Q: What does r2SCAN give for the (11-20) facet of CsO₃Cl in #160 (film 12.7 angstroms in thickness)?
A: The ionization potential is 6.64 eV.

As measured, undoped Sn2TiO4 (P42/mbc) has a band gap of 1.5 eV (powder, surface photovoltage spectroscopy).
Q: What does r2SCAN give for Ni substituting for Sn in Sn2TiO4 in P42/mbc (1 in 8)?
A: The theoretical widest gap near the Fermi level is 0.716 eV and the theoretical gap between filled and empty levels is 0.716 eV.

Task: estimate the AM05 result for Heusler MnPd₂In.
Answer: net magnetic moment 1.06 μB per atom

Task: estimate the r2SCAN+D4 result for an In-for-Cd substitution (In_Cd) (site 1 of 3) in ordered Cd₀.₃₇₅Hg₀.₆₂₅Se in #6 (site fraction 1/6).
Answer: theoretical gap between filled and empty levels 0.000 eV

Q: What does HSE12 give for the (11-20) facet of CuHfNS in #166 (film 7.2 angstroms in thickness)?
A: The theoretical band gap is 2.31 eV.

Q: What does OFR2 give for Y5Ge3 in P63/mcm?
A: The density of states within about 0.4 eV of the Fermi level is 0.577 states/eV per atom.

Task: estimate the CHGNet 0.3.0 (machine-learned potential) result for the (11-20) surface of rock-salt SnTe in Fm-3m (8.9 Å film).
Answer: surface energy 0.10 J/m²

Q: What does MS0 give for the (110) surface of Sc2NiIn in P4/mmm (11.2 Å film)?
A: The work function is 3.75 eV.

Q: What does LDA give for the (11-20) surface of Al2WO6 in P-31m (4.8 Å film)?
A: The ionization potential is 7.90 eV.

Task: estimate the PBEsol result for KLi2As in R-3m.
Answer: bulk modulus 21 GPa

Q: What does PBEsol give for Rb2MnHgCl6 in Fm-3m (remark: not the ground state)?
A: The bulk modulus is 36 GPa.

Q: What does HSE06 give for the (010) facet of MgHg₂Te₃ in #9 (film 6.9 angstroms in thickness)?
A: The ionization potential is 5.49 eV.

Q: What does PBEsol give for HgSnS in #11?
A: The volume is 26.0 Å³ per atom.

Task: estimate the PBEsol result for a neutral C vacancy (V_C) (next to 3 Ta and 3 Ti) in Ta₃WTi₂C₆ in #2 (supercell of 24 atoms).
Answer: density of states within about 0.4 eV of the Fermi level 0.339 states/eV per atom

Task: estimate the PBEsol result for a Ca-for-Cu substitution (Ca_Cu) in Cu₂Al₃ in #164 (site fraction 1/12) (remark: doubtful).
Answer: substitution energy 1.33 eV

Q: What does PBEsol+DMFT give for Ti₂Ag in #139?
A: The largest lasting moment of a d shell in the paramagnet is 0.122 μB and the largest instantaneous moment of a d shell is 1.678 μB.